First-principles data

We ran r²SCAN on A15 Nb$_{3}$Rh and found that its lattice parameter a is 5.145 Å, its density is 9.304 g/cm^3 and its mean nearest-neighbour distance is 2.649 Å. Measurements on it find a = 5.12 Å (A15). We ran r²SCAN on Y$_{3}$IrAg$_{2}$ [P$\bar{3}$m1] and found that its lattice parameter a is 4.994 Å, its lattice parameter c is 6.174 Å, its density is 8.401 g/cm^3 and its mean nearest-neighbour distance is 3.023 Å. We ran r²SCAN on KGaSnS$_{4}$ [I$\bar{4}$] (+0.75% biaxial strain in the (001) plane) and found that its lattice parameter a is 6.825 Å, its lattice parameter c is 8.608 Å, its density is 2.947 g/cm^3, its mean nearest-neighbour distance is 2.431 Å, its d$_{min}$(K–first shell) is 3.128 Å and its longest center-to-vertex distance in the K coordination polyhedron is 3.128 Å. As measured, unstrained KGaSnS4 (cubic, Pa-3) has a density of 3.19 g/cm³ (single crystal, calculated from X-ray cell). When ZnTe [P63/mmc] is calculated with r²SCAN, the lattice parameter a is 4.061 Å, the lattice parameter c is 6.635 Å, the density is 6.761 g/cm^3, the mean nearest-neighbour distance is 2.872 Å and the average bond length from Zn to its 6 closest atoms is 2.872 Å. When ZnTe (cubic, F-43m) is measured, the density is 5.636 g/cm³ (single crystal, 298 K). When Mg$_{2}$ZnO$_{3}$ [I4/mmm] (-0.8% uniaxial strain along [001]) is calculated with r²SCAN, the lattice parameter a is 2.996 Å, the lattice parameter c is 12.56 Å, the density is 4.772 g/cm^3, the mean nearest-neighbour distance is 2.087 Å, the d$_{min}$(O–first shell) is 2.081 Å and the longest center-to-vertex distance in the O coordination polyhedron is 2.119 Å. When ordered Cd$_{0.75}$Hg$_{0.25}$Te [R3m] (at 0.5 GPa) is calculated with HSE, the lattice parameter a is 4.623 Å, the lattice parameter c is 45.26 Å, the density is 6.233 g/cm^3, the mean nearest-neighbour distance is 2.830 Å, the d$_{min}$(Cd–first shell) is 2.828 Å and the longest center-to-vertex distance in the Cd coordination polyhedron is 2.834 Å. We ran r²SCAN on CoSb3 [Im-3] (at 1 GPa) and found that its lattice parameter a is 9.024 Å, its density is 7.668 g/cm^3, its mean nearest-neighbour distance is 2.519 Å, its d$_{min}$(Sb–first shell) is 2.519 Å, its longest center-to-vertex distance in the Sb coordination polyhedron is 2.519 Å and its relative volume change is -1.044 %. Experimentally, CoSb3 (Im-3) at ambient pressure has a = 9.039 Å. Experimentally, CoSb3 (skutterudite, Im-3) at ambient pressure has a density of 7.64 g/cm³. When MoIr5 [Cmmm] (at 12 GPa) is calculated with r²SCAN, the lattice parameter a is 3.820 Å, the lattice constant b is 11.42 Å, the lattice parameter c is 3.834 Å, the density is 21.00 g/cm^3, the mean nearest-neighbour distance is 2.666 Å and the d$_{min}$(Ir–first shell) is 2.652 Å. When tetragonal yttrium oxide fluoride [P4/nmm] is calculated with r²SCAN, the lattice parameter a is 3.833 Å, the lattice parameter c is 5.450 Å, the density is 5.138 g/cm^3, the mean nearest-neighbour distance is 2.317 Å and the average bond length from Y to its 8 closest atoms is 2.358 Å. Experimentally, YOF (P4/nmm) has a = 3.91, c = 5.431 Å. Experimentally, YOF (rhombohedral, R-3m) has a density of 5.23 g/cm³ (powder, X-ray density, X-ray diffraction). When NbS$_{2}$ (niobium disulphide) [R$\bar{3}$m] is calculated with r2SCAN+rVV10, the lattice parameter a is 3.375 Å, the lattice parameter c is 18.21 Å, the density is 4.353 g/cm^3 and the mean nearest-neighbour distance is 2.476 Å. Experimentally, NbS2 (phase not stated) has a density of 4.4 g/cm³. When KLi$_{2}$F$_{3}$ [Immm] (-1.6% biaxial strain in the (010) plane) is calculated with HSE, the lattice parameter a is 3.418 Å, the lattice constant b is 4.117 Å, the lattice parameter c is 9.759 Å, the density is 2.659 g/cm^3, the mean nearest-neighbour distance is 2.014 Å and the d$_{min}$(K–first shell) is 2.676 Å. When ordered K$_{0.5}$Na$_{0.5}$InI$_{2}$ [P2/m] is calculated with HSE, the lattice parameter a is 8.503 Å, the lattice constant b is 4.901 Å, the lattice parameter c is 8.569 Å, the density is 3.936 g/cm^3, the mean nearest-neighbour distance is 3.422 Å and the lattice angle β of the conventional cell is 109.2 °. We ran r²SCAN on Fe5Ga [C2/m] (+1.6% uniaxial strain along [010]) and found that its lattice parameter a is 8.516 Å, its lattice constant b is 4.141 Å, its lattice parameter c is 5.007 Å, its density is 8.014 g/cm^3, its mean nearest-neighbour distance is 2.463 Å and its d$_{min}$(Fe–first shell) is 2.452 Å. We ran r²SCAN on B3 magnesium selenide and found that its lattice parameter a is 5.939 Å, its density is 3.275 g/cm^3, its mean nearest-neighbour distance is 2.572 Å, its d$_{min}$(Mg–first shell) is 2.572 Å and its longest center-to-vertex distance in the Mg coordination polyhedron is 2.572 Å. In the lab, MgSe (phase not stated) shows a density of 4.21 g/cm³. When H$_{2}$HgF$_{4}$ [C2/m] (at 1.5 GPa) is calculated with HSE06+D3, the lattice parameter a is 9.678 Å, the density is 5.924 g/cm^3 and the mean nearest-neighbour distance is 1.262 Å. When MgYAu$_{2}$ [P4/mmm] is calculated with r²SCAN, the lattice parameter a is 3.440 Å, the lattice parameter c is 6.889 Å, the density is 10.33 g/cm^3, the mean nearest-neighbour distance is 2.944 Å and the average bond length from Au to its 14 closest atoms is 3.179 Å. We ran r²SCAN on AlB$_{5}$P$_{5}$As [Pm] and found that its lattice parameter a is 5.840 Å, its lattice constant b is 3.323 Å, its lattice parameter c is 8.264 Å, its density is 3.218 g/cm^3, its mean nearest-neighbour distance is 2.013 Å and its lattice angle β of the conventional cell is 90.21 °. When AgNaSn$_{2}$Cl$_{6}$ [R3] is calculated with HSE, the lattice parameter a is 7.388 Å, the lattice parameter c is 19.64 Å, the density is 3.117 g/cm^3 and the mean nearest-neighbour distance is 2.612 Å. We ran r²SCAN on PbMg$_{3}$SeTe$_{3}$ [Pmm2] and found that its lattice parameter a is 4.655 Å, its lattice constant b is 9.094 Å, its lattice parameter c is 6.622 Å, its density is 4.394 g/cm^3 and its mean nearest-neighbour distance is 2.734 Å. We ran r²SCAN on K$_{2}$PbSSe [P2$_{1}$/m] and found that its lattice parameter a is 9.072 Å, its lattice constant b is 4.357 Å, its lattice parameter c is 9.488 Å, its density is 3.605 g/cm^3, its mean nearest-neighbour distance is 2.854 Å and its lattice angle β of the conventional cell is 103.2 °. We ran GGA-PBEsol on AgIn2 [P63/mmc] and found that its lattice parameter a is 3.349 Å, its lattice parameter c is 13.48 Å, its density is 8.558 g/cm^3 and its mean nearest-neighbour distance is 2.877 Å. When Ba$_{3}$Au$_{2}$Zn$_{2}$As$_{4}$ [P$\bar{3}$m1] (+1.5% uniaxial strain along [1-100]) is calculated with r²SCAN, the lattice parameter a is 4.524 Å, the lattice parameter c is 16.61 Å, the density is 7.046 g/cm^3, the mean nearest-neighbour distance is 2.785 Å, the d$_{min}$(As–first shell) is 2.538 Å and the longest center-to-vertex distance in the As coordination polyhedron is 2.717 Å. When NbAuAl [I4mm] is calculated with r²SCAN, the lattice parameter a is 2.996 Å, the lattice parameter c is 11.07 Å, the density is 10.59 g/cm^3 and the mean nearest-neighbour distance is 2.723 Å. When CaZn$_{3}$SeTe$_{3}$ [R3m] (at 4 GPa) is calculated with r²SCAN, the lattice parameter a is 4.266 Å, the lattice parameter c is 42.73 Å, the density is 5.164 g/cm^3, the mean nearest-neighbour distance is 2.561 Å, the d$_{min}$(Te–first shell) is 2.584 Å and the longest center-to-vertex distance in the Te coordination polyhedron is 2.613 Å. When CaGeSeO$_{6}$ [P312] is calculated with r²SCAN, the lattice parameter a is 4.871 Å, the lattice parameter c is 5.080 Å, the density is 4.576 g/cm^3 and the mean nearest-neighbour distance is 1.876 Å. When D019 MoIr$_{3}$ (+1.2% biaxial strain in the (11-20) plane) is calculated with r²SCAN, the lattice parameter a is 5.543 Å, the lattice parameter c is 4.439 Å, the density is 19.10 g/cm^3, the mean nearest-neighbour distance is 2.726 Å, the d$_{min}$(Mo–first shell) is 2.731 Å and the longest center-to-vertex distance in the Mo coordination polyhedron is 2.773 Å. Experimentally, unstrained MoIr3 (P63/mmc) has a = 5.487, c = 4.385 Å (polycrystal, X-ray powder diffraction). When TaNbPd [P4/nmm] is calculated with GGA-PBEsol, the lattice parameter a is 3.276 Å, the lattice parameter c is 9.256 Å, the density is 12.71 g/cm^3, the mean nearest-neighbour distance is 2.727 Å and the average bond length from Pd to its 14 closest atoms is 2.933 Å. When Mo2N [Pmmn] is calculated with r²SCAN, the lattice parameter a is 2.879 Å, the lattice constant b is 4.189 Å, the lattice parameter c is 5.946 Å, the density is 9.535 g/cm^3 and the mean nearest-neighbour distance is 2.115 Å. Measurements on Mo2N (phase not stated) find a density of 9.46 g/cm³. When Ga2AlP3 [I-4m2] is calculated with r²SCAN, the lattice parameter a is 3.860 Å, the lattice parameter c is 16.36 Å, the density is 3.535 g/cm^3, the mean nearest-neighbour distance is 2.362 Å, the d$_{min}$(Al–first shell) is 2.362 Å and the longest center-to-vertex distance in the Al coordination polyhedron is 2.362 Å. When ordered Sc$_{0.75}$Al$_{0.25}$N [Pm$\bar{3}$m] is calculated with HSE, the lattice parameter a is 4.411 Å, the density is 4.217 g/cm^3, the mean nearest-neighbour distance is 2.205 Å, the d$_{min}$(N–first shell) is 2.205 Å and the longest center-to-vertex distance in the N coordination polyhedron is 2.205 Å. We ran r²SCAN on BaO$_{3}$ [Aea2] (at 10 GPa) and found that its lattice parameter a is 5.425 Å, its lattice constant b is 7.206 Å, its lattice parameter c is 5.969 Å, its density is 5.275 g/cm^3, its mean nearest-neighbour distance is 1.725 Å and its d$_{min}$(Ba–first shell) is 2.606 Å. We ran r2SCAN+D3(BJ) on ZnBiI [Cmcm] (-0.8% uniaxial strain along [001]) and found that its lattice parameter a is 4.779 Å, its lattice constant b is 21.06 Å, its lattice parameter c is 4.259 Å, its density is 6.218 g/cm^3, its mean nearest-neighbour distance is 2.680 Å and its d$_{min}$(Zn–first shell) is 2.673 Å.